{"formula": "cubic Laves phase NbCo2", "xc": "DFT (PBEsol)", "Poisson's ratio (Hill average)": 0.286, "longitudinal speed of sound in a polycrystal [km/s]": 6.747, "transverse speed of sound in a polycrystal [km/s]": 3.695, "elastic Debye temperature [K]": 532.4, "experimental value": "Debye temperature = 495 K (MgCu2 type, calorimetric, extrapolated to 0 K)"}
{"formula": "HfZr2Se6", "sg": "P-31m, no. 162", "case": "P-31m order with 67% unlike pairs", "xc": "rev-vdW-DF2", "volume [Å³ per atom]": 25.2}
{"formula": "C20H10N2", "sg": "P-1, no. 2", "case": "at 6 GPa", "xc": "PET-OMat-S+D3(BJ) (machine-learned potential)", "remark": "without LO-TO splitting", "highest zone-center phonon frequency [cm⁻¹]": 3226}
{"formula": "Al7P2As3Bi2", "sg": "R3m, no. 160", "xc": "PET-OMat-S (machine-learned potential)", "bulk modulus [GPa]": 58}
{"formula": "Pt5LiAg2", "sg": "I4/mmm, no. 139", "xc": "PET-MAD-S 1.6 (machine-learned potential)", "remark": "without LO-TO splitting", "highest zone-center phonon frequency [cm⁻¹]": 391}
{"formula": "CuCl2", "case": "sheet, -2.4% uniaxial strain in its plane, at right angles to a shortest lattice vector", "xc": "DFT (PBEsol)", "net magnetic moment [μB per atom]": 0.32}
{"formula": "Ti3Rh6In2Sn", "sg": "Immm, no. 71", "xc": "DFT (PBEsol)", "density of states within about 0.4 eV of the Fermi level [states/eV per atom]": 0.453, "shear modulus (Hill average) [GPa]": 82.34, "Young's modulus (Hill average) [GPa]": 217.5, "Poisson's ratio (Hill average)": 0.321, "longitudinal speed of sound in a polycrystal [km/s]": 5.566, "transverse speed of sound in a polycrystal [km/s]": 2.859}
{"formula": "MgZnSe2", "sg": "Pmn21, no. 31", "xc": "r2SCAN meta-GGA", "volume [Å³ per atom]": 24.4}
{"formula": "CeRhIn", "sg": "P-62m, no. 189", "case": "+0.75% biaxial strain in the (0001) plane", "xc": "SOGGA11", "density of states within about 0.2 eV of the Fermi level [states/eV per atom]": 1.469, "energy relative to the unstrained cell [meV/atom]": 0.328, "mean in-plane stress, positive in tension [GPa]": 0.762}
{"formula": "cubic Laves phase Au2Pb", "case": "-1% biaxial strain in the (001) plane", "xc": "DFT (PBEsol)", "calculated band gap [eV]": 0.00, "experimental value": "unstrained Au2Pb (Fd-3m): band gap = 0 eV (a metal, no gap)"}
{"formula": "Hg2Ge2SeO", "sg": "P21/m, no. 11", "xc": "DFT (PBEsol)", "mean distance from the O site to its 4 nearest neighbours [Å]": 2.311}
{"formula": "FeVAs2O8F2", "sg": "P-1, no. 2", "xc": "DFT (PBEsol)", "largest spin moment on one atom [μB]": 3.741}
{"formula": "Mn2Ru2PdPt5Ni6", "sg": "Fmm2, no. 42", "xc": "r2SCAN meta-GGA", "volume [Å³ per atom]": 13.5}
{"formula": "BaAl2SnO6", "sg": "P4/mmm, no. 123", "case": "at 8 GPa", "xc": "DFT (PBEsol)", "density of states within about 0.2 eV of the Fermi level [states/eV per atom]": 0.171}
{"formula": "Ta2Cd", "sg": "I4/mmm, no. 139", "xc": "WC", "volume [Å³ per atom]": 18.5}
{"formula": "C2N2Te2", "sg": "P212121", "xc": "HSE06+D3(BJ)", "calculated smallest direct gap [eV]": 2.911}
{"formula": "MgCd2ZnSe4", "sg": "P1", "xc": "LC-ωPBE", "calculated smallest direct gap [eV]": 6.736}
{"formula": "Al7AsSb6", "sg": "I-4m2, no. 119", "xc": "HSE06 hybrid DFT", "elastic constant C33 [GPa]": 89.77, "elastic constant C44 [GPa]": 42.76, "Poisson's ratio (Hill average)": 0.256, "Vickers hardness (empirical estimate) [GPa]": 5.134, "longitudinal speed of sound in a polycrystal [km/s]": 4.995, "transverse speed of sound in a polycrystal [km/s]": 2.860}
{"formula": "MnRh2Cd4", "sg": "P4/mmm, no. 123", "xc": "DFT (PBEsol)", "elastic constant C33 [GPa]": 127.6, "elastic constant C44 [GPa]": 58.01, "largest spin moment on one atom [μB]": 3.844, "Poisson's ratio (Hill average)": 0.377, "longitudinal speed of sound in a polycrystal [km/s]": 4.027, "transverse speed of sound in a polycrystal [km/s]": 1.791}
{"formula": "In2AlGaP2As2", "sg": "P2, no. 3", "xc": "PET-OMat-S (machine-learned potential)", "volume [Å³ per atom]": 24.9}
{"formula": "Ba5AgZn4", "sg": "P4/mmm", "xc": "GAM", "density of states within about 0.2 eV of the Fermi level [states/eV per atom]": 0.957}
{"formula": "MgZn5Se2Te4", "sg": "P3m1, no. 156", "case": "on the lattice of MgCd5Se2Te4", "xc": "HSE06 hybrid DFT", "calculated band gap [eV]": 1.11}
{"formula": "magnesium metagermanate (MgGeO3)", "sg": "P21/m, no. 11", "xc": "HSE06+BSE", "binding energy of the lowest direct exciton [eV]": 0.744, "energy of the lowest bright exciton [eV]": 4.677, "refractive index at 589 nm with excitons": 1.795, "experimental value": "MgGeO3 (phase not stated): refractive index = 1.759 (at 589 nm, greatest principal value)"}
{"formula": "SrYAuS3", "sg": "Cmcm, no. 63", "xc": "MACE-MPA-0+D3(BJ) (machine-learned potential)", "formation energy [eV per atom]": -1.71}
{"formula": "BiCo2F9", "sg": "P321, no. 150", "xc": "MS0", "net magnetic moment [μB per atom]": 0.66}
{"formula": "PbCrS2", "sg": "P4/nmm", "xc": "r2SCAN meta-GGA", "formation energy [eV per atom]": -0.68}
{"formula": "NbVO5", "sg": "P4/nmm, no. 129", "xc": "PET-OMAD-S (machine-learned potential)", "elastic constant C44 [GPa]": 35.13, "Poisson's ratio (Hill average)": 0.278, "longitudinal speed of sound in a polycrystal [km/s]": 5.986, "transverse speed of sound in a polycrystal [km/s]": 3.317, "elastic Debye temperature [K]": 463.3}
{"formula": "lead(II) carbonate (PbCO3)", "sg": "R32, no. 155", "xc": "vdW-DF-cx", "volume [Å³ per atom]": 15.1, "experimental value": "PbCO3 (Pnma): volume = 13.50 Å³/atom (diffraction)"}
{"formula": "Ge4SeTe3", "sg": "Pm, no. 6", "case": "+1.6% uniaxial strain along [100], other dimensions held", "xc": "r2SCAN meta-GGA", "remark": "doubtful: the cells may differ in a second way, such as a distortion that only some of them made, so their differences needn't come from the stated change", "mean electron effective mass [electron masses]": 0.16}
{"formula": "Sc4ZrN5", "sg": "I4/m, no. 87", "case": "-1% biaxial strain in the (100) plane", "xc": "HSE06 hybrid DFT", "calculated band gap [eV]": 0.00}
{"formula": "GaAl5P5N", "sg": "P3m1", "xc": "r2SCAN meta-GGA", "mean electron effective mass [electron masses]": 0.31}
{"formula": "NbMoWSSe5", "sg": "Cm, no. 8", "case": "+2.4% biaxial strain in the (001) plane", "xc": "r2SCAN+D3(BJ)", "volume [Å³ per atom]": 21.2}